Calculated properties

crystal & symmetry & experimental value & method & result \\
\hline
wurtzite InAs & P63mc & InAs (F-43m): Poisson's ratio 0.282 (isotropic average of measured elastic constants), Knoop hardness 4.22 GPa, longitudinal speed of sound 4.35 km/s, transverse speed of sound 2.35 km/s; InAs (sphalerite, F-43m): Debye temperature 249 K (0 K) & GFN1-xTB (tight binding) & elastic modulus C$_{44}$ 11.21 GPa; VRH Poisson's ratio 0.374; empirically predicted hardness H$_{V}$ 2.213 GPa; speed of sound (longitudinal, polycrystalline) 3.600 km/s; polycrystalline transverse sound velocity 1.617 km/s; Debye temperature (elastic) 178.6 K \\
Ca$_{2}$Sc$_{2}$CAs$_{2}$ & P$\bar{6}$m2 & - & SevenNet-l3i5 (machine-learned potential) & elastic modulus C$_{44}$ 32.38 GPa; VRH Poisson's ratio 0.345; speed of sound (longitudinal, polycrystalline) 5.588 km/s; polycrystalline transverse sound velocity 2.721 km/s; Debye temperature (elastic) 319.8 K \\